{"formula": "CdHgS2", "sg": "Pmn2_1, no. 31", "xc": "HSE06", "theoretical min. direct gap [eV]": 1.24, "theoretical band gap in the presence of spin-orbit coupling [eV]": 1.23, "theoretical lowest direct bandgap including spin-orbit interaction [eV]": 1.23}
{"formula": "C9H6O7Sr", "sg": "P-1, no. 2", "xc": "r²SCAN+rVV10", "theoretical min. direct gap [eV]": 3.43}
{"formula": "BaBr2·2H2O", "sg": "C2/c, no. 15", "xc": "HSE06", "theoretical min. direct gap [eV]": 5.72, "theoretical band gap in the presence of spin-orbit coupling [eV]": 5.55, "theoretical lowest direct bandgap including spin-orbit interaction [eV]": 5.55}
{"formula": "F5H8N", "sg": "I4_1/a, no. 88", "xc": "HSE06", "theoretical min. direct gap [eV]": 9.87, "theoretical band gap in the presence of spin-orbit coupling [eV]": 9.85}
{"formula": "NaO5PtS", "sg": "C2/c, no. 15", "xc": "r2SCAN", "theoretical min. direct gap [eV]": 0.38}
{"formula": "O2SmTbTe", "sg": "I4mm, no. 107", "xc": "HSE06", "remark": "4f levels left out", "theoretical min. direct gap [eV]": 2.97, "theoretical band gap in the presence of spin-orbit coupling [eV]": 1.89, "theoretical lowest direct bandgap including spin-orbit interaction [eV]": 2.69}
{"formula": "Na2TiF5", "sg": "P21/c", "xc": "r²SCAN+U", "theoretical min. direct gap [eV]": 2.14}
{"formula": "CsF5MnRb", "sg": "Pmmm, no. 47", "xc": "HSE06", "theoretical min. direct gap [eV]": 4.13}
{"formula": "C8H24As6BiN2RbS12", "sg": "R-3, no. 148", "xc": "HSE06", "theoretical min. direct gap [eV]": 3.04, "theoretical band gap in the presence of spin-orbit coupling [eV]": 2.50, "theoretical lowest direct bandgap including spin-orbit interaction [eV]": 2.72}
{"formula": "BrF6Rb2", "sg": "C2/m, no. 12", "xc": "r2SCAN", "theoretical min. direct gap [eV]": 1.16}
{"formula": "Cl6In2MnTl2", "sg": "C2/m, no. 12", "xc": "HSE06", "theoretical min. direct gap [eV]": 2.54, "theoretical band gap in the presence of spin-orbit coupling [eV]": 2.47}
{"formula": "Rb6S25Ta4", "sg": "C2/c, no. 15", "observed": "band gap = 2.35 eV (powder, diffuse reflectance)", "xc": "HSE06", "theoretical min. direct gap [eV]": 2.37, "theoretical band gap in the presence of spin-orbit coupling [eV]": 2.37, "theoretical lowest direct bandgap including spin-orbit interaction [eV]": 2.37}
{"formula": "Cu2S2Sn", "sg": "Pm, no. 6", "xc": "HSE06", "theoretical min. direct gap [eV]": 1.38, "theoretical band gap in the presence of spin-orbit coupling [eV]": 1.17, "theoretical lowest direct bandgap including spin-orbit interaction [eV]": 1.37}
{"formula": "AcGaZrO5", "sg": "C2/c", "xc": "HSE06", "theoretical min. direct gap [eV]": 5.68, "theoretical band gap in the presence of spin-orbit coupling [eV]": 5.56, "theoretical lowest direct bandgap including spin-orbit interaction [eV]": 5.56}
{"formula": "BGaNa2Se4", "sg": "I-4, no. 82", "xc": "HSE06", "theoretical min. direct gap [eV]": 3.11, "theoretical band gap in the presence of spin-orbit coupling [eV]": 3.07}
{"formula": "BiPSnSr2", "sg": "P2_1/m, no. 11", "xc": "HSE06", "theoretical min. direct gap [eV]": 0.96, "theoretical band gap in the presence of spin-orbit coupling [eV]": 0.39, "theoretical lowest direct bandgap including spin-orbit interaction [eV]": 0.79}
{"formula": "NbO4V", "sg": "Cmm2, no. 35", "xc": "HSE06", "theoretical min. direct gap [eV]": 2.66}
{"formula": "Ba2CoRuO6", "sg": "Cm", "xc": "HSE06", "theoretical min. direct gap [eV]": 1.76}
{"formula": "C20H12N4NiS8", "sg": "P-1, no. 2", "xc": "HSE06", "theoretical min. direct gap [eV]": 0.57}
{"formula": "FeO6PbPt", "sg": "P-3, no. 147", "xc": "HSE06", "theoretical min. direct gap [eV]": 1.38}
{"formula": "CsCeCl4", "sg": "Cmcm", "xc": "HSE06", "theoretical min. direct gap [eV]": 4.76}
{"formula": "AgInMgSe3", "sg": "Cm, no. 8", "xc": "HSE06", "theoretical min. direct gap [eV]": 1.25, "theoretical band gap in the presence of spin-orbit coupling [eV]": 1.21}
{"formula": "FeNa3O8Tl3", "sg": "C2/m, no. 12", "xc": "HSE06", "theoretical min. direct gap [eV]": 1.99, "theoretical band gap in the presence of spin-orbit coupling [eV]": 2.00}
{"formula": "Br2FHgTl", "sg": "P2_1/m, no. 11", "xc": "HSE06", "theoretical min. direct gap [eV]": 3.24, "theoretical band gap in the presence of spin-orbit coupling [eV]": 2.98, "theoretical lowest direct bandgap including spin-orbit interaction [eV]": 3.20}